Within SevenNet-l3i5 (machine-learned potential), HfZr<sub>2</sub>TiN<sub>2</sub> [Pm, no. 6] is found to have a lowest Γ-point phonon frequency excluding acoustic modes (imaginary reported as negative) of 35.75 cm⁻¹.

Sr2Pd2Ag [Immm] was studied in HSE, where its lowest Γ-point phonon frequency excluding acoustic modes (imaginary reported as negative) equals 69.71 cm⁻¹.

Within GGA-PBEsol, InAlPAs [Pmn2<sub>1</sub>, no. 31] is found to have a lowest Γ-point phonon frequency excluding acoustic modes (imaginary reported as negative) of 61.45 cm⁻¹.

Within MACE-MPA-0 (machine-learned potential), CdSc2SiO6 [R3] is found to have a lowest Γ-point phonon frequency excluding acoustic modes (imaginary reported as negative) of 49.81 cm⁻¹.

Within SevenNet-l3i5 (machine-learned potential), CsPdO<sub>6</sub>I [P312, no. 149] is found to have a lowest Γ-point phonon frequency excluding acoustic modes (imaginary reported as negative) of 43.82 cm⁻¹.

Sc<sub>4</sub>BiSe<sub>3</sub> [Pmmm, no. 47] was studied in PET-OMat-S (machine-learned potential), where its lowest Γ-point phonon frequency excluding acoustic modes (imaginary reported as negative) equals 29.78 cm⁻¹.

BaSn<sub>5</sub> [P6/mmm, no. 191] was studied in rev-vdW-DF2, where its lowest Γ-point phonon frequency excluding acoustic modes (imaginary reported as negative) equals 30.95 cm⁻¹.

Within PET-OMat-S (machine-learned potential), RuZrTaN<sub>2</sub> [R3m, no. 160] is found to have a lowest Γ-point phonon frequency excluding acoustic modes (imaginary reported as negative) of 88.94 cm⁻¹.

Ru<sub>5</sub>NiCu<sub>4</sub> [P3m1, no. 156] was studied in SevenNet-0 (machine-learned potential), where its lowest Γ-point phonon frequency excluding acoustic modes (imaginary reported as negative) equals 25.23 cm⁻¹.

Within PET-OMat-S (machine-learned potential), FeCo<sub>6</sub>Pt<sub>7</sub> [C2/m, no. 12] is found to have a lowest Γ-point phonon frequency excluding acoustic modes (imaginary reported as negative) of 59.41 cm⁻¹.

hexagonal lithium iodate (+1% strain applied along the [0001] axis) was studied in GGA-PBEsol, where its lowest Γ-point phonon frequency excluding acoustic modes (imaginary reported as negative) equals 108.7 cm⁻¹, its mean high-frequency relative permittivity equals 4.037, its n<sub>∞</sub> (orientational average) equals 2.009 and its extraordinary minus ordinary refractive index equals -0.129. Measurements on unstrained LiIO3 (P63) find an electronic permittivity of 3.06 (along c, measured optical dielectric tensor) and a refractive index of 1.86 (single crystal). Measurements on unstrained LiIO3 (α, P63) find a size of the birefringence of 0.1406 (single crystal, at 1060 nm).

Ca<sub>2</sub>SeF<sub>2</sub> [P-3m1, no. 164] was studied in DFT-LDA, where its lowest Γ-point phonon frequency excluding acoustic modes (imaginary reported as negative) equals 157.9 cm⁻¹, its mean high-frequency relative permittivity equals 3.834, its n<sub>∞</sub> (orientational average) equals 1.958 and its extraordinary minus ordinary refractive index equals -0.134.

Within HSE, Ti<sub>2</sub>FeN [R-3m, no. 166] is found to have a lowest Γ-point phonon frequency excluding acoustic modes (imaginary reported as negative) of 139.5 cm⁻¹.

Within SevenNet-0 (machine-learned potential), La<sub>4</sub>AsSe<sub>7</sub> [P-4m2, no. 115] is found to have a lowest Γ-point phonon frequency excluding acoustic modes (imaginary reported as negative) of -53.13 cm⁻¹.

La<sub>6</sub>Bi<sub>3</sub>PTe<sub>2</sub> [C2/m, no. 12] was studied in PET-MAD-S 1.6 (machine-learned potential), where its lowest Γ-point phonon frequency excluding acoustic modes (imaginary reported as negative) equals 39.70 cm⁻¹.

Ni3InSn2 [P6/mmm] was studied in MACE-MPA-0 (machine-learned potential), where its lowest Γ-point phonon frequency excluding acoustic modes (imaginary reported as negative) equals 68.21 cm⁻¹.

Within SevenNet-0 (machine-learned potential), La<sub>2</sub>ScNi<sub>9</sub> [R-3m, no. 166] is found to have a lowest Γ-point phonon frequency excluding acoustic modes (imaginary reported as negative) of 70.09 cm⁻¹.

Hg<sub>2</sub>SSe [I4<sub>1</sub>/amd, no. 141] was studied in MACE-MPA-0 (machine-learned potential), where its lowest Γ-point phonon frequency excluding acoustic modes (imaginary reported as negative) equals 36.31 cm⁻¹.

Sc4Ir2Mg [R-3m] was studied in PET-OMAD-S (machine-learned potential), where its lowest Γ-point phonon frequency excluding acoustic modes (imaginary reported as negative) equals 79.60 cm⁻¹.

Within PET-OMAD-S (machine-learned potential), In<sub>2</sub>Al<sub>4</sub>N<sub>3</sub>As<sub>3</sub> [Cm, no. 8] is found to have a lowest Γ-point phonon frequency excluding acoustic modes (imaginary reported as negative) of 45.33 cm⁻¹.

joséite-B (Bi<sub>4</sub>Te<sub>2</sub>S) was studied in PET-OMat-S+D3(BJ) (machine-learned potential), where its lowest Γ-point phonon frequency excluding acoustic modes (imaginary reported as negative) equals 32.51 cm⁻¹.

Within SevenNet-l3i5 (machine-learned potential), Ti<sub>3</sub>Pt [Pm-3m, no. 221] is found to have a lowest Γ-point phonon frequency excluding acoustic modes (imaginary reported as negative) of 118.8 cm⁻¹.

Within HSE, PtPd<sub>2</sub>Au [P4/mmm, no. 123] is found to have a lowest Γ-point phonon frequency excluding acoustic modes (imaginary reported as negative) of 76.02 cm⁻¹.

C<sub>14</sub>H<sub>10</sub>N<sub>2</sub> [P2<sub>1</sub>/c, no. 14] was studied in rVV10, where its lowest Γ-point phonon frequency excluding acoustic modes (imaginary reported as negative) equals 53.14 cm⁻¹.